At the PBE level, B1 NbC shows a V/N of 11.3 Å3/atom. Measurements on it find a volume of 11.16 Å³/atom (diffraction).
According to AM05, neutral B on the Al site (BAl) (site 3 of 3) in B2Al3P4As (space group R3m) (40-atom supercell, elemental reference states) (remark: doubtful: it includes the strain energy of another functional's geometry) has an E_form of 0.62 eV.
According to PBEsol, the (11-20) surface of Ca2N (space group R-3m) (3.6 Å film) has an E_vac − EF of 2.06 eV. In the lab, Ca2N (R-3m) shows a work function of 3.5 eV (photoemission).
At the PET-OMat-S (machine-learned potential) level, ordered Sn0.75Si0.25C (space group P-43m) shows a G_Hill of 100.3 GPa, an E_VRH of 243.7 GPa, a maximum zone-centre vibrational frequency of the computational cell of 660.5 1/cm, an E_mix (ref. SiC and SnC, both F-43m) of 68.28 meV per atom, a VRH Poisson's ratio of 0.215 and a Vickers hardness HV from an empirical formula of 15.14 GPa.
According to PBE+D3(BJ), Ge3SnSi2N8 (space group P1) (remark: doubtful: it includes the strain energy of another functional's geometry) has an E_mix (ref. Ge3Si3N8 and Ge3Sn3N8, both C2) of 52.23 meV per atom.
According to PBEsol, IrTiSi2 (001) (space group P21/m) (film thickness 12.0 Å) has a DOS within ~0.2 eV of EF of 0.572 states/eV per atom.
At the PET-OMat-S (machine-learned potential) level, a neutral missing Ti atom (VTi) in AlTiC2 (space group R-3m) (28-atom supercell, elemental reference states) shows an E_form of 7.59 eV.
At the r2SCAN level, the (010) surface of CdHgZnTe3 (space group Imm2) (9.0 Å film) shows an IP of 5.32 eV.
According to AM05, orthorhombic RhGe (100) (film thickness 5.7 Å) has an E_vac − EF of 4.64 eV.
According to r2SCAN, the (010) surface of Ta2NbN3 (space group Amm2) (5.9 Å film) has a DOS within ~0.2 eV of EF of 0.543 states/eV per atom.
According to PBE, FeRuPbSrO6 (space group F-43m) has a V/N of 12.5 Å3/atom.
According to PBEsol, Ga4AlAs4Sb (space group Cm) has an a-axis lattice constant of 21.14 Å, a unit cell dimension b of 4.075 Å, a lattice constant c of 5.741 Å, a density of 5.072 g cm⁻³, a ⟨dNN⟩ of 2.468 Å and a β (conventional cell) of 105.7 degrees.
At the r2SCAN level, neutral Ga on the Zn site (GaZn) in ZnGaInO4 (space group R3m) (28-atom supercell, elemental reference states) (remark: doubtful: it includes the strain energy of another functional's geometry) shows an E_form of 0.06 eV.
According to SevenNet-0 (machine-learned potential), Pd2Co3 (space group C2/m) has a V/N of 13.0 Å3/atom.
At the r2SCAN+rVV10 level, a sheet of SnGeSe2 shows an IP of 4.92 eV.
According to r2SCAN, Pb on the Ta site (PbTa) in WNbTaP3 (space group P3m1) (1 in every 4 substituted) (remark: doubtful: it includes the strain energy of another functional's geometry) has a substitutional energy of 6.02 eV.
According to PBEsol, VTiO4 (100) (space group P-421m) (film thickness 9.1 Å) (remark: doubtful) has an E_vac − EF of 5.63 eV.
According to PBE, ordered CoGe0.5Si0.5 (space group C2/m) has a ΔHf of -0.34 eV per atom.
At the PBE level, In4AsN3 (space group P-43m) shows an a-axis lattice constant of 5.335 Å.
At the PET-MAD-S 1.6 (machine-learned potential) level, WNbO4 (100) (space group Cmmm) (film thickness 10.5 Å) shows an E_surf of 1.93 J m-2.
At the PBEsol level, neutral H in an interstitial position (H(i)) in Al2NP (space group R3m) (supercell size: 28 atoms) shows a maximum host-atom displacement of 0.935 Å.
According to PET-MAD-S 1.6 (machine-learned potential), Al3AgLa (space group I4mm) has a ΔHf of -0.47 eV per atom.
At the PBE level, NbSiC2 (11-20) (space group R3m) (film thickness 4.8 Å) shows an E_surf of 1.74 J m-2.
At the r2SCAN level, Ti on the Nb site (TiNb) (site 1 of 2) in Nb2LiKO6 (space group C2) (1 in every 6 substituted) shows an a-axis lattice constant of 5.298 Å, a unit cell dimension b of 9.518 Å, a lattice constant c of 5.416 Å, a doped-site bond distance d_avg, averaged over the 6 nearest neighbours of 1.951 Å and an atomic volume change ΔΩ/Ω0 of -1.504 %.
At the vdW-DF-cx level, Sc2S3 (010) (space group C2/m) (film thickness 16.4 Å) (remark: doubtful: it includes the strain energy of another functional's geometry) shows an E_surf of 0.76 J m-2.
According to PBE+D3, neutral Ge on the Si site (GeSi) (site 3 of 4) in Si2CGe (space group R3m) (32-atom supercell, elemental reference states) (remark: doubtful: it includes the strain energy of another functional's geometry) has an E_form of 0.60 eV.
According to PET-OMat-S (machine-learned potential), Mg3CaLiB3N6 (space group R-3m) (remark: doubtful: the cell and its end members may not have kept one structure) has an E_mix (ref. LiCa4B3N6 and LiMg4B3N6, both Im-3m) of -17.90 meV per atom.
At the BLYP level, Li on the Mg site (LiMg) (site 1 of 3) in TiMg7 (space group P-6m2) (1 in every 21 substituted) (remark: doubtful: it includes the strain energy of another functional's geometry) shows a substitutional energy of 0.03 eV.
At the optB88-vdW level, W2MoVO10 (space group Cm) shows a DOS within ~0.4 eV of EF of 0.325 states/eV per atom, a spin polarization P close to the Fermi level of 18.87 % and a maximum atom-resolved spin moment of 0.805 μ_B.
At the LDA level, In substituting for Si (site 6 of 8) in 24R-SiC (space group R3m) (12.5% In) shows an a-axis lattice constant of 3.095 Å, a lattice constant c of 62.47 Å, a doped-site bond distance d_avg, averaged over the 4 nearest neighbours of 2.155 Å and an atomic volume change ΔΩ/Ω0 of 5.699 %.
According to GFN1-xTB (tight binding), Bi substituting for Ge (next to 3 Ge and 1 Si) in SiGe (space group P21/m) (under -1.2% of biaxial strain in the (001) plane ({110} on the underlying cubic axes), 1 in 16) has a calculated energy of the lowest unoccupied state relative to the highest occupied state of 0.000 eV.
According to PBEsol, Co6VTiN2 (space group Fm-3m) has a density of 7.790 g cm⁻³, a ⟨dNN⟩ of 2.010 Å, an a-axis lattice constant of 7.427 Å, a V–neighbour distance averaged over the 12 closest atoms of 2.626 Å and a Ti–neighbour distance averaged over the 12 closest atoms of 2.626 Å.